MS1 run on Fr₂KYBr₆ in Fm-3m, no. 225 finished: formation energy per atom = -2.0 eV atom⁻¹
r2SCAN+SOC run on FePt2Pd in P4/mmm (remark: not the ground state) finished: total magnetic moment per atom = 1.0 μB per atom
optB88-vdW run on Nb2ZrTiS4Se4 in C2/m finished: mean density of states in a window of roughly ±0.4 eV centred on EF = 0.512 states/eV per atom
HSE06 run on Ba₃Ag₂Cd₂As₄ in P-3m1, no. 164 finished: conduction-band effective mass = 0.14 m_0
PET-OMat-S (machine-learned potential) run on ScNbCo4 in F-43m, +1% biaxial strain in the (110) plane finished: V/N = 13 Å³ per atom
PBEsol run on Sr₃Au₂Mg₂P₄ in P-3m1, no. 164 finished: lowest zone-center optical phonon frequency (negative if imaginary) = 47.01 cm^-1
MS0 run on B₃PAsSb in Imm2, no. 44 finished: V/N = 14 Å³ per atom
r2SCAN run on MgAu₂Se₄ in I4₁/a, no. 88 finished: V/N = 22 Å³ per atom
rVV10 run on SnSb₄Te₇ in P-3m1, no. 164 finished: formation energy per atom = -0.2 eV atom⁻¹; vs observed: formation enthalpy -202.4 kJ/mol (298 K, EMF measurements)
PBEsol run on Ni₂AlSi in Fm-3m, no. 225 finished: lowest zone-center optical phonon frequency (negative if imaginary) = 152.4 cm^-1
r2SCAN run on SrMg₂As₂ in I4/mmm, no. 139 finished: hole effective mass (harmonic mean over directions) = 0.435 m_0, median energy of optical transitions = 4.097 eV
HISS run on KCl2 in C2/m finished: calculated minimum vertical band gap = 5.187 eV
HSE06 run on pyrochlore Lu2Ti2O7 in Fd-3m, at 4.5 GPa finished: calculated bandgap energy = 4.3 eV
PBEsol+D3 run on BaTlO₆I in P312, no. 149 finished: formation energy per atom = -1.2 eV atom⁻¹
r2SCAN run on Al₃B₂NAs₄ in R3m, no. 160 finished: V/N = 16 Å³ per atom
optB88-vdW run on CrC in Fm-3m, no. 225, (110) biaxial strain, ε = +1.6% finished: total magnetic moment per atom = 0.8 μB per atom
MACE-MPA-0 (machine-learned potential) run on Ti₃Ru in P4/mmm, no. 123 finished: V/N = 16 Å³ per atom
evGW@r2SCAN run on Y₂S₃ in P-3m1, no. 164 finished: calculated minimum vertical band gap = 3.646 eV; vs observed: Y2S3 (monoclinic, P21/m): band gap 2.58 eV
PBEsol run on MnPdNi₂ in P4/mmm, no. 123 finished: longitudinal wave speed cL in a polycrystal = 5.759 km s⁻¹, polycrystalline shear wave velocity = 3.153 km s⁻¹, Debye temperature from elastic wave velocities = 457.2 K
HSE06 run on Sr2Mg2SiGe in Pmc21 finished: formation energy per atom = -0.5 eV atom⁻¹
PBEsol run on L12 AuNi₃ finished: lowest zone-center optical phonon frequency (negative if imaginary) = 141.7 cm^-1
MACE-MPA-0 (machine-learned potential) run on Ba₄SiGeO₄Se₄ in Pm, no. 6 finished: B0 = 35 GPa
HSE06 run on SiC in P3m1, no. 156, ε_[11-20] = -1.5%, uniaxial finished: calculated bandgap energy = 2.5 eV; vs observed: unstrained SiC (6H): band gap 3.0 eV (approximate value)
PBEsol run on Na₂ZnHfSeS₃ in Cm, no. 8 finished: Debye temperature from elastic wave velocities = 136.6 K
HSE06 run on cubic BaMoO₃ finished: calculated bandgap energy = 0.0 eV
r2SCAN run on Na2Al2PoTe3 in Fmm2 finished: conduction-band effective mass = 0.30 m_0
r2SCAN run on CdHgS₂ in P3m1, no. 156 finished: V/N = 26 Å³ per atom
SevenNet-0+D3(BJ) (machine-learned potential) run on La₂O₃ in Pnma, no. 62 finished: V/N = 16 Å³ per atom; vs observed: La2O3 (Ia-3): volume 18.62 Å³/atom (diffraction)
r2SCAN+rVV10 run on PdNiF₆ in R-3, no. 148, [0001]–[11-20] shear strain: +2.25% finished: maximum local spin moment = 1.700 μ_B, elastic strain energy = 1.099 meV atom⁻¹, shear stress = 1.385 GPa
r2SCAN run on HfTiN₂O in I4mm, no. 107 finished: unit-cell parameter a = 3.882 Å, c = 10.40 Å, density = 5.726 g/cm^3, average nearest-neighbor distance = 1.926 Å, minimum first-shell distance around O = 1.783 Å, longest center-to-vertex distance in the O coordination polyhedron = 1.967 Å
LDA run on TiTaRu2 in Cmcm (remark: doubtful: it includes the strain energy of another functional's geometry) finished: formation energy per atom = -0.5 eV atom⁻¹
BEEF-vdW run on ZrS₂ in P6₃mc, no. 186, (0001) biaxial strain, ε = -4.5% (remark: without LO-TO splitting) finished: top zone-centre optical mode = 369 cm^-1; vs observed: unstrained ZrS2 (1T trigonal (phase I), P-3m1): highest zone-centre phonon 332.7 cm⁻¹ (powder, Raman scattering)